PdBi2 (Pa-3); DFT-r2SCAN; volume: 25.9 Å³/atom [experimental value: PdBi2 (I4/mmm): volume 24.46 Å³/atom (diffraction)]
MgCdGeTe₄ (I4̄, no. 82); r2SCAN+rVV10; calculated band gap: 1.08 eV
V2Mo4N7 (P63/mcm); DFT-r2SCAN; volume: 9.9 Å³/atom
ordered OsAs₀.₅P₁.₅ (Pm, no. 6); r2SCAN+rVV10; magnetic moment: 0.00 μB/atom